Calculated properties

PBEsol run on InCo (Pm-3m, cubic), (110)-oriented surface, 4.3 Å thick layer finished: theoretical band gap = 0.0 eV
rev-vdW-DF2 run on SnSi2 (Imma, orthorhombic), (110)-oriented surface, H-passivated thin film, t = 9.7 Å finished: theoretical band gap = 1.2 eV
PBE0@PBE run on Sn3GeO4 (P21), sheet, 2 layers finished: theoretical band gap = 3.2 eV
LDA run on RbAlHf2SO5 (Pmmm, orthorhombic) finished: theoretical band gap = 1.8 eV
RPBE run on NiO (P42/mmc), (101) surface, 9.7 Å film finished: theoretical band gap = 0.0 eV [observed: bulk NiO (phase not stated): band gap = 4.0 eV (bulk, approximate value)]
HSE06 run on ZrTiO4 (Pc, monoclinic) finished: theoretical band gap = 4.5 eV [observed: ZrTiO4 (alloy, Pbcn): band gap = 3.65 eV (diffuse reflectance at room temperature)]
PBE run on CuGaS2 (P3m1, trigonal), (11-20)-oriented surface, 7.6 Å thick layer finished: theoretical band gap = 0.8 eV [observed: bulk CuGaS2 (I-42d): band gap = 2.43 eV]
r2SCAN run on In3AlGaAs5 (Cm) finished: theoretical band gap = 0.6 eV
GW (G0W0@PBE) run on Sb2Se2Te (C2/m, monoclinic) finished: theoretical band gap = 0.3 eV
PBE+D3(BJ) run on BiTaS4 (Cm, monoclinic) finished: theoretical band gap = 0.0 eV
HSE06 run on ZrNCl (R-3m, rhombohedral), freestanding sheet, 2-layer slab finished: theoretical band gap = 2.9 eV [observed: bulk ZrNCl (R-3m): band gap = 3.0 eV]
HSE06@PBE run on PbSn3O4 (Amm2, orthorhombic), freestanding sheet, 2-layer slab finished: theoretical band gap = 1.8 eV
PBE0@PBE run on LiInSe2 (Pna21, orthorhombic), (010)-oriented surface, 8.6 Å thick layer finished: theoretical band gap = 3.4 eV [observed: bulk LiInSe2 (Pna21): band gap = 2.86 eV]
PBE run on hexagonal InGaO3 (P63/mmc, hexagonal), (10-10)-oriented surface, 8.6 Å thick layer finished: theoretical band gap = 1.2 eV [observed: bulk InGaO3 (β-Ga2O3 type, C2/m): band gap = 3.3 eV (approximate)]
HSE06@PBE run on Cs6InAs3 (P21/m, monoclinic) finished: theoretical band gap = 1.2 eV
PBEsol run on wurtzite SiGe (P63mc, hexagonal), (10-10)-oriented surface, H-passivated thin film, t = 6.8 Å finished: theoretical band gap = 1.0 eV [observed: Si0.5Ge0.5 (alloy, amorphous): optical gap = 1.45 eV (film, hydrogenated a-Si,Ge:H, about 50 at.% Ge, glow discharge, Tauc plot)]
HSE06 run on Y3ICl2, freestanding sheet finished: theoretical band gap = 0.0 eV
r2SCAN run on ZrO2 (P42/nmc), (100) surface, 7.2 Å film finished: theoretical band gap = 4.0 eV [observed: bulk ZrO2 (tetragonal, P42/nmc): band gap = 5.8 eV]
MS2 run on MgHg2 (I4/mmm, tetragonal), (101)-oriented surface, 10.5 Å thick layer finished: theoretical band gap = 0.0 eV [observed: bulk MgHg2 (tI6 (MoSi2), I4/mmm): band gap = 0 eV (a metal, no gap)]
HSE06@PBE run on ZnP2O6 (C2/c) finished: theoretical band gap = 6.6 eV
PBE run on Te3SeO12 (P-1, triclinic) finished: theoretical band gap = 0.9 eV
vdW-DF-cx run on Ni (Fm-3m, cubic), (001)-oriented surface, 7.0 Å thick layer finished: theoretical band gap = 0.0 eV [observed: bulk Ni (Fm-3m): band gap = 0 eV (a metal, no gap)]
PBE0@PBE run on AlGa3P4 (P-43m, cubic) finished: theoretical band gap = 2.9 eV
HSE06 run on PdAs2 (C2/c, monoclinic), (001)-oriented surface, 8.0 Å thick layer finished: theoretical band gap = 0.0 eV